{"compound": "YCuTeS", "space_group": "P2₁/c", "system": "point defect Zr_Y, in the growth that favours it most", "method": "r²SCAN with HSE06 band edges", "formation energy with the Fermi level at midgap [eV]": 1.04}
{"compound": "Zn₂VO₃(PO₄)", "space_group": "Cm", "system": "(010) surface, Zn-terminated, with O beneath, from the bulk band edges", "method": "DFT (r2SCAN)", "EA [eV]": 4.80}
{"compound": "CaNiAl₆ (102)", "space_group": "P4/mmm", "system": "Al-terminated, with 2 Al beneath", "method": "DFT (r2SCAN)", "E_surf [J m⁻²]": 1.12}
{"compound": "modified spinel magnesium orthosilicate", "system": "point defect v_Mg, site 4a at 0 0 0", "method": "hybrid DFT (HSE06)", "(-2/-1) thermodynamic transition level above the valence band edge [eV]": 1.24, "(-2/-1) thermodynamic transition level below the conduction band edge [eV]": 5.39}
{"compound": "BaPdS₂", "space_group": "Cmcm", "system": "point defect Co_Pd, in the growth that favours it most", "method": "r²SCAN+rVV10 with HSE06 band edges", "remark": "further charges may be stable", "formation energy with the Fermi level at midgap [eV]": 0.20}
{"compound": "BaAl4Se7", "space_group": "Pc", "system": "(010) surface, ending in Se (out of 3 Se) over Se, from the bulk band edges", "method": "hybrid DFT (HSE06)", "ionization energy [eV]": 6.70}
{"compound": "tetragonal yttrium oxyfluoride", "system": "point defect N_O", "method": "r²SCAN with HSE06 band edges", "(+2/+3) thermodynamic transition level above the valence band edge [eV]": 1.33, "(+2/+3) thermodynamic transition level below the conduction band edge [eV]": 5.30, "acceptor ionization energy (-1/0) [eV]": 2.32, "(-1/0) thermodynamic transition level below the conduction band edge [eV]": 4.32}
{"compound": "cubic hafnium pyrovanadate", "space_group": "Pa3̄", "system": "point defect Va_O, site 24d at 0.06 0.7 0.41, in the growth that favours it most", "method": "r²SCAN with HSE06 band edges", "remark": "further charges may be stable", "formation energy with the Fermi level at midgap [eV]": 0.18}
{"compound": "2H-MoS2", "space_group": "P63/mmc", "system": "N on S's site next to a vacancy of Mo", "method": "hybrid DFT (HSE06)", "remark": "the host may rearrange around N_S–v_Mo(-3); N_S–v_Mo(-3) may not be converged; N_S–v_Mo can rearrange into a lower defect; v_Mo(-3) may not be converged", "pair binding energy for Fermi level at the conduction band minimum (> 0 is attractive) [eV]": -0.43}
{"compound": "Mg₀.₅₁₄Hg₀.₄₈₆Te", "space_group": "F4̄3m", "system": "random substitutional alloy", "method": "r²SCAN+rVV10", "volume per atom [Å³ per atom]": 34.0}
{"compound": "Sr4Zn3Al", "space_group": "Pmm2", "system": "(010) surface, ending in Sr2Zn2 over Sr2ZnAl", "method": "DFT (r2SCAN)", "work function φ [eV]": 2.96}
{"compound": "hexagonal gallium nitride", "system": "Liᵢ–Ca_Ga complex", "method": "DFT (r2SCAN)", "(0/+1) thermodynamic transition level above the valence band edge [eV]": -0.08}
{"compound": "Ba2SrO3", "space_group": "Immm", "system": "Ba vacancy", "method": "r²SCAN with HSE06 band edges", "(-2/-1) thermodynamic transition level above the valence band edge [eV]": 0.70, "(-2/-1) thermodynamic transition level below the conduction band edge [eV]": 2.85}
{"compound": "Sr₆ZrO₈", "space_group": "Fm3̄m", "system": "point defect Al_Zr", "method": "r²SCAN with HSE06 band edges", "remark": "further charges may be stable", "number of singly occupied orbitals in the 0 charge state": 1, "number of singly occupied orbitals in the -1 charge state": 0.00}
{"compound": "BaFeC", "space_group": "P4/nmm", "method": "r²SCAN+rVV10", "layer strain upon isolation from the bulk [%]": -0.6, "basal spacing of the crystal [angstrom]": 9.58, "minimum interlayer atom–atom distance [angstrom]": 4.92}
{"compound": "cadmium arsenate", "space_group": "P2₁/c", "system": "point defect C_O, site 4e at 0.12 0.56 0.11", "method": "r²SCAN with HSE06 band edges", "remark": "further charges may be stable", "(+2/+4) thermodynamic transition level above the valence band edge [eV]": 1.86, "(+2/+4) thermodynamic transition level below the conduction band edge [eV]": 1.64, "(+1/+2) thermodynamic transition level above the valence band edge [eV]": 2.58, "(+1/+2) thermodynamic transition level below the conduction band edge [eV]": 0.93, "(0/+1) thermodynamic transition level above the valence band edge [eV]": 2.98, "donor ionization energy (0/+1) [eV]": 0.53}
{"compound": "rutile germanium dioxide", "system": "v_Ge–F_O complex", "method": "DFT (r2SCAN)", "remark": "F_O–v_Ge(+1) can rearrange into a lower defect; the host may rearrange around F_O–v_Ge(+1); the host may rearrange around F_O–v_Ge(0); F_O–v_Ge can rearrange into a lower defect", "(0/+1) thermodynamic transition level above the valence band edge [eV]": 0.15}
{"compound": "PbP₇ (011)", "space_group": "P2₁/c", "system": "P-terminated, with Pb beneath", "method": "DFT (r2SCAN)", "E_surf [J m⁻²]": 0.29}
{"compound": "RbCu₂VS₄", "space_group": "Ama2", "system": "point defect Ba_Rb", "method": "r²SCAN with HSE06 band edges", "remark": "further charges may be stable", "number of singly occupied orbitals in the +1 charge state": 0.00, "number of singly occupied orbitals in the 0 charge state": 1}
{"compound": "low quartz (silica)", "system": "Mg_Si–Al_Si complex", "method": "DFT (r2SCAN)", "remark": "the host may rearrange around Al_Si–Mg_Si(0)", "acceptor ionization energy (-1/0) [eV]": 1.53}
{"compound": "KOH·4H₂O (111̄)", "space_group": "P2₁/c", "system": "O-terminated, with KH₃ beneath, from the bulk band edges", "method": "r²SCAN+rVV10", "EA [eV]": 1.21}
{"compound": "monoclinic hafnium oxide", "system": "Ti_Hf–F_O complex", "method": "DFT (r2SCAN)", "pair binding energy for (F_O-Ti_Hf)⁺¹ from F_O⁺¹ + Ti_Hf⁰ (> 0 is attractive) [eV]": 0.12, "pair binding energy for (F_O-Ti_Hf)⁰ from F_O⁺¹ + Ti_Hf⁻¹ (> 0 is attractive) [eV]": 0.54, "pair binding energy for (F_O-Ti_Hf)⁻¹ from F_O⁺¹ + Ti_Hf⁻² (> 0 is attractive) [eV]": 0.87}
{"compound": "KCu2NbSe4", "space_group": "Ama2", "system": "F on Se's site, site 4b at 0.25 0.29 0.49", "method": "r²SCAN+rVV10 with HSE06 band edges", "E_ZPL (hole capture, initial charge 0) [eV]": 1.31, "lattice relaxation energy for hole capture by the 0 charge state [eV]": 0.44, "mean phonon energy ħω for hole capture at q = 0 [meV]": 22, "lower bound on the HR factor for hole capture at charge 0": 20.1, "classical barrier height E_b for nonradiative h⁺ capture at q = 0 [eV]": 0.43, "free-to-bound emission peak (radiative hole capture, initial q = 0) [eV]": 0.87}
{"compound": "La₃NiInS₇", "space_group": "P6₃", "method": "DFT (r2SCAN)", "volume per atom [Å³ per atom]": 23.6, "expt.": "volume 23.34 Å³/atom (173 K, diffraction)"}
{"compound": "C₁₃H₁₄Cl₂N₂Zn (100)", "space_group": "P2₁/m", "system": "terminated by Cl (out of C₂Cl), with Cl, ZnH₂, 2 H, C₂H₂, N₂H₂, 2 C (out of C₂Cl) and 2 H beneath", "method": "r²SCAN+rVV10", "filled surface-state level above E_v [eV]": 0.91, "isotropic surface stress f (tensile positive) [N/m]": 0.0}
{"compound": "Cs3Tb2DyS6", "space_group": "C2/m", "system": "Zr on Tb's site, in the growth that favours it most", "method": "r²SCAN+rVV10 with HSE06 band edges", "remark": "further charges may be stable", "formation energy in the +1 charge state with the Fermi level at the valence band maximum [eV]": -2.00, "formation energy in the 0 charge state with the Fermi level at the valence band maximum [eV]": 0.51, "formation energy in the -1 charge state with the Fermi level at the valence band maximum [eV]": 3.90, "formation energy in the -2 charge state with the Fermi level at the valence band maximum [eV]": 7.48}
{"compound": "HgCd3Te4", "space_group": "P-43m", "system": "La on Hg's site, in the growth that favours it most", "method": "r²SCAN+rVV10 with HSE06 band edges", "formation energy in the +1 charge state with the Fermi level at the valence band maximum [eV]": 1.00, "formation energy in the 0 charge state with the Fermi level at the valence band maximum [eV]": 2.12}
{"compound": "Li₃SrMnN₃ (101̄4)", "space_group": "R3̄", "system": "terminated by Li (out of LiN), with N (out of LiN) and Li beneath, from the bulk band edges", "method": "DFT (r2SCAN)", "EA [eV]": 1.51}
{"compound": "Ag2InBSe4", "space_group": "I-4", "system": "(101) surface, ending in Ag over Se, from the bulk band edges", "method": "DFT (r2SCAN)", "EA [eV]": 4.49}
{"compound": "strontium cyanate (112̄0)", "space_group": "R3c", "system": "O-terminated, with O and Sr beneath, from the bulk band edges", "method": "DFT (r2SCAN)", "ionization energy [eV]": 5.61}
{"compound": "orthorhombic yttrium fluoride", "system": "point defect Mg_Y", "method": "r²SCAN with HSE06 band edges", "remark": "further charges may be stable", "luminescence band width at room temperature for capture of an electron by the defect with charge 0 [eV]": 1.03}
{"compound": "YRu₂Si₂ (001)", "space_group": "I4/mmm", "system": "terminated by a half-occupied layer of Y, with Si beneath", "method": "DFT (r2SCAN)", "E_surf [J m⁻²]": 1.63}